Calculated properties

silver zinc tin sulfide (Ag₂ZnSnS₄) [I4̄, #82]
functional: r²SCAN
remark: without LO-TO splitting
top zone-centre optical mode: 340 cm⁻¹

MgCd₂S₂Te [P3m1, #156], under 1.5 GPa
functional: PET-OMAD-S (machine-learned potential)
remark: without LO-TO splitting
top zone-centre optical mode: 307 cm⁻¹

CdZn₃Se₄ [R3m, #160], under biaxial strain of +2.4% in the (112̄0) plane, other dimensions fixed
functional: PET-OMAD-S (machine-learned potential)
remark: without LO-TO splitting
top zone-centre optical mode: 217 cm⁻¹

Sb₄O₇ [P1̄, #2], fixed Bi₄O₇ cell
functional: PBEsol
remark: without LO-TO splitting
top zone-centre optical mode: 693 cm⁻¹

Ta₈Ir [I4/mmm, #139]
functional: r²SCAN
remark: without LO-TO splitting
top zone-centre optical mode: 175 cm⁻¹

ZrPt3Si2 [P6/mmm]
functional: PET-OMat-S (machine-learned potential)
remark: without LO-TO splitting
top zone-centre optical mode: 404 cm⁻¹

hexagonal cadmium sulphide, -2.25% uniaxial strain parallel to [11̄00]
functional: r²SCAN
remark: without LO-TO splitting
top zone-centre optical mode: 298 cm⁻¹
experiment: CdS (F-43m): highest zone-centre phonon 246 cm⁻¹ (film, 4.1 nm, 100 K, in situ resonant Raman)

Ni2In-type MnCoGe, under biaxial strain of +2.4% in the (101̄0) plane, other dimensions fixed
functional: HSE06
remark: without LO-TO splitting
top zone-centre optical mode: 241 cm⁻¹

CuAgGa₂Br₈ [C2, #5], under 3 GPa
functional: r²SCAN
remark: without LO-TO splitting
top zone-centre optical mode: 284 cm⁻¹

YNb2Ru3 [P4/mmm]
functional: PBEsol
remark: without LO-TO splitting
top zone-centre optical mode: 228 cm⁻¹

Cu₅Ag [F4̄3m, #216]
functional: HSE06
remark: without LO-TO splitting
top zone-centre optical mode: 334 cm⁻¹

CsSbSTe [R3m, #160]
functional: GAM
remark: without LO-TO splitting
top zone-centre optical mode: 188 cm⁻¹

CaGaP [P4/nmm, #129]
functional: r²SCAN
remark: without LO-TO splitting
top zone-centre optical mode: 382 cm⁻¹

Ga₂AlTe₃ [C2/m, #12], +1.2% uniaxial strain parallel to [010]
functional: r²SCAN+D3(BJ)
remark: without LO-TO splitting
top zone-centre optical mode: 378 cm⁻¹

SrNaN [I4mm, #107]
functional: PBEsol
remark: without LO-TO splitting
top zone-centre optical mode: 346 cm⁻¹

LaY2NO2 [P-3m1]
functional: PBEsol
remark: without LO-TO splitting
top zone-centre optical mode: 479 cm⁻¹

rock-salt ZrN [Fm-3m], -2.4% biaxial strain in the (111) plane, other dimensions held
functional: r²SCAN
remark: without LO-TO splitting
top zone-centre optical mode: 535 cm⁻¹

Zn3CdSSe2Te [P1], +1.6% uniaxial strain along [001], other dimensions held
functional: r²SCAN
remark: without LO-TO splitting
top zone-centre optical mode: 279 cm⁻¹

Ca2P2O7 [C2/m]
functional: MACE-MPA-0 (machine-learned potential)
remark: without LO-TO splitting
top zone-centre optical mode: 1039 cm⁻¹

InCuSe₂ [R3̄m, #166], fixed YCuSe₂ cell
functional: optPBE-vdW
remark: without LO-TO splitting
top zone-centre optical mode: 269 cm⁻¹
experiment: unstrained InCuSe2 (I-42d): highest zone-centre phonon 212 cm⁻¹ (unpolarised far-infrared reflectivity)

Hf2GaC [R-3m], -1.5% uniaxial strain along [11-20]
functional: PBEsol
remark: without LO-TO splitting
top zone-centre optical mode: 622 cm⁻¹

MgBe2Zn2S5 [R3m]
functional: r²SCAN
remark: without LO-TO splitting
top zone-centre optical mode: 615 cm⁻¹

Ta₆CN₅ [P3̄1m, #162]
functional: PBEsol
remark: without LO-TO splitting
top zone-centre optical mode: 744 cm⁻¹

In2H2O2SeS [Pm]
functional: r²SCAN
remark: without LO-TO splitting
top zone-centre optical mode: 3538 cm⁻¹

Ta₂Mo [Fmmm, #69]
functional: PET-OMat-S (machine-learned potential)
remark: without LO-TO splitting
top zone-centre optical mode: 190 cm⁻¹

Sc₃Se₂S₂ [C2/m, #12], +1% biaxial strain parallel to (001)
functional: r²SCAN
remark: without LO-TO splitting
top zone-centre optical mode: 306 cm⁻¹

Mg₂CdHg₄S₇ [R3m, #160], +1.5% biaxial strain parallel to (0001)
functional: PET-MAD-S 1.6+D3(BJ) (machine-learned potential)
remark: without LO-TO splitting
top zone-centre optical mode: 370 cm⁻¹

ScCdAlO₄ [R3m, #160]
functional: r²SCAN
remark: without LO-TO splitting
top zone-centre optical mode: 715 cm⁻¹

PdCu4 [I4/m], +0.75% uniaxial strain along [001]
functional: r²SCAN
remark: without LO-TO splitting
top zone-centre optical mode: 226 cm⁻¹

Co₄FeRu₃ [Im3̄m, #229]
functional: SevenNet-l3i5 (machine-learned potential)
remark: without LO-TO splitting
top zone-centre optical mode: 260 cm⁻¹

Zn₂Hg₄Se₅Te [P3m1, #156], +1% biaxial strain parallel to (101̄0)
functional: r²SCAN
remark: without LO-TO splitting
top zone-centre optical mode: 213 cm⁻¹

Heusler MnRh₂Ge
functional: HSE06
remark: without LO-TO splitting
top zone-centre optical mode: 255 cm⁻¹